Computed values

With MACE-MPA-0 (machine-learned potential), we obtain for half-Heusler NiLuSb (space group F4̄3m, #216) (biaxially strained by +1.2% in the (111) plane) an energy relative to the unstrained cell of 3.509 meV/atom and a mean in-plane stress, positive in tension of 2.256 GPa. With MACE-MPA-0 (machine-learned potential), we obtain for TiWO5 (space group Amm2) (-1.5% biaxial strain in the (010) plane) (remark: doubtful) a volume of 13.3 Å³/atom. With PBE0@PBE, we obtain for CdZnSn2O6 (space group R3) (+3.6% shear strain between [0001] and [11-20]) a theoretical smallest direct gap of 3.449 eV. With DFT-LDA, we obtain for trigonal ordered W₀.₅Mo₀.₅SeTe (space group P3m1, #156) (biaxially strained by -1% in the (0001) plane) a theoretical smallest direct gap of 1.259 eV. Calculations on MgZnO2 (space group P3m1) with vdW-DF-cx yield a formation energy of -2.18 eV/atom. With PET-OMat-S (machine-learned potential), we obtain for CdAl11 (space group Amm2) a shear modulus (Hill average) of 16.55 GPa and a Young's modulus (Hill average) of 46.00 GPa. With DFT (PBEsol), we obtain for Ta3Nb3C2N4 (space group P-3m1) a formation energy of -0.96 eV/atom. With r2SCAN meta-GGA, we obtain for a nanosheet of ZrSeTe (under an in-plane biaxial strain of +1.5%) an energy relative to the unstrained cell of 3.378 meV/atom and a mean in-plane stress, positive in tension of 0.981 N/m. With DFT (PBE), we obtain for MoCoB (space group Pnma) a magnetic moment of 0.00 μB/atom. With DFT (PBE), we obtain for monoclinic GeHf₂N₄ (space group P2₁/m, #11) a mean distance from the Hf site to its 4 nearest neighbours of 2.074 Å. With PET-OMat-S (machine-learned potential), we obtain for tetragonal Ta₂ZnO₆ (space group P4₂/mnm, #136) ([110] axis strained uniaxially by -1.6%) an energy relative to the unstrained cell of 2.883 meV/atom and a uniaxial stress, positive in tension of -4.913 GPa. With rev-vdW-DF2, we obtain for tetragonal perovskite RuSrO₃ (space group I4/mcm, #140) a density of states within about 0.2 eV of the Fermi level of 0.513 states/eV per atom, a spin polarisation near the Fermi level of -25.40 % and a largest spin moment on one atom of 1.227 μB. Measurements on RuSrO3 (perovskite, Pnma) find an ordered moment of 1.4 μB (for Ru, neutron diffraction). With SevenNet-l3i5 (machine-learned potential), we obtain for NbWCN (space group Cm) a volume of 10.9 Å³/atom. Calculations on w-BN (space group P63mc) with vdW-DF-cx (remark: doubtful: it includes the strain energy of another functional's geometry) yield a formation energy of -1.37 eV/atom. In experiments on it, the formation enthalpy is -263.2 kJ/mol (powder, 298.15 K, fluorine bomb calorimetry). Calculations on orthorhombic Al₃PAs₂ (space group Imm2, #44) with DFT (PBEsol) yield a formation energy of -0.48 eV/atom. With DFT (PBEsol), we obtain for orthorhombic SnHfPb₂O₆ (space group Pmm2, #25) (biaxially strained by +2.4% in the (001) plane) a longest distance from O to its first shell of neighbours of 2.109 Å and a strain normal to the (001) plane of -1.578 %. With PET-MAD-S 1.6 (machine-learned potential), we obtain for zincblende BiGa a shear modulus (Hill average) of 23.97 GPa, a Young's modulus (Hill average) of 60.63 GPa, an elastic constant C11 of 64.15 GPa, an elastic constant C12 of 32.35 GPa, an elastic constant C44 of 31.56 GPa and a Poisson's ratio (Hill average) of 0.265. With PBE0@PBE, we obtain for orthorhombic ordered Ge₀.₂₅Si₀.₇₅ (space group Imm2, #44) (biaxially strained by +0.5% in the (010) plane) a theoretical band gap of 1.48 eV. Calculations on tetragonal perovskite TiBaO₃ (biaxially strained by +1% in the (001) plane) with PET-OMat-S (machine-learned potential) yield a lowest optical phonon at the zone centre (negative if imaginary) of -201.0 cm⁻¹. Calculations on trigonal Al₂GaPAs₂ (space group P3m1, #156) with DFT (PBE) (remark: without LO-TO splitting) yield a highest zone-center phonon of 419 cm-1. Calculations on GaAlInN3 (space group P3m1) with PET-MAD-S 1.6 (machine-learned potential) yield a volume of 10.0 Å³/atom. Calculations on hexagonal SbVS₄ (space group P6̄m2, #187) with PBE+D3(BJ) yield a lattice constant a of 3.344 Å, a lattice constant c of 11.90 Å, a density of 4.335 g/cm³ and a mean distance to the nearest neighbour of 2.504 Å. With r2SCAN meta-GGA, we obtain for tetragonal Cu₂CoTi (space group P4mm, #99) ((001) biaxial strain, ε∥ = +1.5%, ε⊥ = 0) a density of states at the Fermi level of 0.469 states/eV per atom and a mean Fermi velocity of 3.450 10⁵ m/s. Calculations on monoclinic Co₃WLi₂O₈ (space group Cc, #9) with r2SCAN meta-GGA yield a magnetic moment of 0.00 μB/atom. Calculations on rhombohedral ordered Sc₀.₈In₀.₂N (space group R3̄m, #166) ((101̄0) biaxial strain, ε∥ = +1.5%, ε⊥ = 0) with DFT (PBE) yield a hole mass (harmonic mean over directions) of 0.407 m_e, an energy relative to the unstrained cell of 7.273 meV/atom and a mean in-plane stress, positive in tension of 6.631 GPa. Calculations on trigonal ordered WSe₁.₅Te₀.₅ (space group P3m1, #156) with rev-vdW-DF2 yield a volume of 21.7 Å³/atom. Calculations on orthorhombic Pb₅C₃ (space group Pmm2, #25) with LAK yield a theoretical band gap of 0.00 eV. With DFT (PBEsol), we obtain for SnGe2SiO8 (space group P2/m) (+1% biaxial strain in the (001) plane) a lowest optical phonon at the zone centre (negative if imaginary) of 142.5 cm⁻¹, a mean electronic relative permittivity of 4.316 and a long-wavelength refractive index (mean over directions) of 2.078. Calculations on β-Si3N4 (space group P63/m) (started as P63) with PBE0@PBE yield a theoretical band gap of 6.48 eV. Experimentally, Si3N4 (amorphous) has a band gap of 5.0 eV (stoichiometric). With DFT (PBEsol), we obtain for MgHgO10 (space group C2/m) a density of 4.766 g/cm³, a mean distance to the nearest neighbour of 1.656 Å, a lattice constant a of 7.310 Å, a lattice constant b of 5.421 Å, a lattice constant c of 6.942 Å and a β of the conventional cell of 102.9 °. With PET-MAD-S 1.6 (machine-learned potential), we obtain for rhombohedral ordered Sn₀.₁Si₀.₉ (space group R3m, #160) a shear modulus (Hill average) of 48.76 GPa, a Young's modulus (Hill average) of 121.5 GPa, a Poisson's ratio (Hill average) of 0.246, a Vickers hardness (empirical estimate) of 7.362 GPa, a longitudinal speed of sound in a polycrystal of 7.096 km/s and a transverse speed of sound in a polycrystal of 4.118 km/s. With DFT (PBE), we obtain for rhombohedral ordered ZnSe₀.₂₅Te₀.₇₅ (space group R3m, #160) a formation energy of -0.61 eV/atom.